Simulation summary

ZnSiN2 (R3m), -1.6% biaxial strain in the (0001) plane by PET-MAD-S 1.6 (machine-learned potential) => wavenumber of the lowest-lying optical phonon at the Brillouin zone centre (negative if imaginary) 179.1 1/cm
tetragonal CaTi2Pb2 (P4/nmm, No. 129) by MACE-MPA-0 (machine-learned potential) (remark: doubtful: it relaxed to a cell whose proportions differ from the given one's by over 8%) => G_H 12.70 GPa, Hill Young's modulus E_H 35.08 GPa, C11 52.27 GPa, C12 50.65 GPa, C13 36.90 GPa, C33 94.32 GPa
trigonal HfPt2Se6 (P-3m1, No. 164) by PBE+D3(BJ) => wavenumber of the lowest-lying optical phonon at the Brillouin zone centre (negative if imaginary) 26.46 1/cm
wurtzite InN by GGA-PBE => cell volume per atom 16 A^3/atom; vs experiment: volume 15.39 Å³/atom (diffraction)